Within DD-RSH-CAM, orthorhombic AgBaLaS3 [No. 63] (+1.5% [001] uniaxial strain) is found to have a calculated bandgap energy of 3.2 eV.
tetragonal Ag2Te4TiZn [No. 82] was studied in DSH, where its calculated bandgap energy equals 1.5 eV.
Within PBEsol+DMFT, Ta2V3CN4 [P3m1] is found to have a calculated bandgap energy of 0.0 eV.
Within HISS, monoclinic B2O4Zn [No. 15] is found to have a calculated bandgap energy of 7.7 eV.
monoclinic BeBrCl2Cs [No. 9] was studied in HSE06, where its calculated bandgap energy equals 6.4 eV.
Within LDA, tetragonal CsLi2RbS2 [No. 99] is found to have a calculated bandgap energy of 2.6 eV.
Within GW (G0W0 from PBEsol), delta-GaSe (-1% [11-20] uniaxial strain) is found to have a calculated bandgap energy of 1.8 eV. When GaSe (P63mc) is measured, the band gap is 2.3 eV (film, 3 layers, 77 K, scanning tunnelling spectroscopy).
tetragonal Au6In [No. 123] was studied in SOGGA, where its calculated bandgap energy equals 0.0 eV.
Within HISS+SOC, monoclinic As2Bi6La3Sb [No. 12] is found to have a calculated bandgap energy of 0.0 eV.
Within TM, rhombohedral PSiTl [No. 160] (at the lattice parameters of AlSiP) (remark: doubtful: the gap is so narrow that the bands may be crossed or inverted) is found to have a calculated bandgap energy of 0.1 eV.
Within HSE06, Y2CoRu3P4 [C222] is found to have a calculated bandgap energy of 0.0 eV.
tetragonal Nb2RhV [No. 123] was studied in PBEsol, where its calculated bandgap energy equals 0.0 eV.
Within HSEsol, hexagonal CuHfIn [No. 186] is found to have a calculated bandgap energy of 0.0 eV.
orthorhombic Mo2SbSn3 [No. 42] was studied in HSEsol, where its calculated bandgap energy equals 0.0 eV.
Within LDA, tetragonal Cl4InK [No. 82] is found to have a calculated bandgap energy of 3.3 eV.
Within HISS, tetragonal BaGa3Mg [No. 119] is found to have a calculated bandgap energy of 0.0 eV.
monoclinic AgSn3Sr2 [No. 8] was studied in HSE06, where its calculated bandgap energy equals 0.0 eV.
Within r2SCAN, tetragonal AlAu4InSc6 [No. 139] is found to have a calculated bandgap energy of 0.0 eV.
Within HSE06, VSe [P63/mmc] (-0.8% biaxial strain in the (0001) plane) (remark: not the ground state; doubtful) is found to have a calculated bandgap energy of 1.3 eV.
Within HSE06, Mg2STe [P3m1] is found to have a calculated bandgap energy of 2.4 eV.
Ga3AlP2Sb2 [Pmm2] was studied in GW (G0W0 from HSE06), where its calculated bandgap energy equals 1.2 eV.
Within mBJ+SOC, tetragonal P2SnZn [No. 115] (external pressure of 2 GPa) is found to have a calculated bandgap energy of 1.2 eV. When P2SnZn (I-42d) at ambient pressure is measured, the band gap is 1.45 eV (298 K).
Cr4Ru [I4/m] was studied in MS-PBEl, where its calculated bandgap energy equals 0.0 eV.
Within HSE06, tetragonal Bi2HgSn [No. 122] is found to have a calculated bandgap energy of 0.0 eV.
Within HSE06, orthorhombic CPbSi4 [No. 44] is found to have a calculated bandgap energy of 0.0 eV.
monoclinic Cu2GeS3 [Cc] (+0.8% uniaxial strain along [001]) was studied in HSE06, where its calculated bandgap energy equals 1.2 eV. When unstrained Cu2GeS3 (Cc) is measured, the band gap is 1.59 eV (exciton photoluminescence).
tetragonal MoO4Sr [No. 125] was studied in vdW-DF, where its calculated bandgap energy equals 3.1 eV.
ScGaAl2N4 [Pmm2] (+4.5% biaxial strain in the (001) plane, other dimensions held) was studied in LAK, where its calculated bandgap energy equals 3.4 eV.
Within PBEsol, wurtzite MnTe (remark: not the ground state) is found to have a calculated bandgap energy of 0.0 eV. Experimentally, MnTe (P63mc) has a band gap of 2.5 eV (film, 100 nm, Tauc plot from transmittance and reflectance).
Within optB86b-vdW, tetragonal In3LiSb2Te2 [No. 115] (remark: doubtful: the gap is so narrow that the bands may be crossed or inverted) is found to have a calculated bandgap energy of 0.1 eV.
trigonal ReSSe [No. 164] was studied in rVV10, where its calculated bandgap energy equals 0.0 eV. In the lab, ReSSe (alloy, P-1) shows an optical gap of 1.39 eV (exciton peak in optical absorption).
Within HSE06, monoclinic F8SrY2 [No. 12] (-1% [001] uniaxial strain) is found to have a calculated bandgap energy of 9.4 eV.